Calculations on CdNa₂STe (space group P3m1) with WC yield a calculated widest gap near the Fermi level of 1.251 eV and a calculated gap between filled and empty levels of 1.251 eV.

With HSE06, we obtain for Bi_Si in chalcopyrite magnesium silicon phosphide (space group I-42d) (substitution level 1/10) a calculated widest gap near the Fermi level of 1.024 eV, a calculated gap between filled and empty levels of 0.421 eV, a net spin moment of the cell of 1 μB and a largest spin moment on one atom of 0.112 μB. When undoped MgSiP2 (chalcopyrite, I-42d) is measured, the band gap is 2.34 eV (UV-vis-NIR transmittance).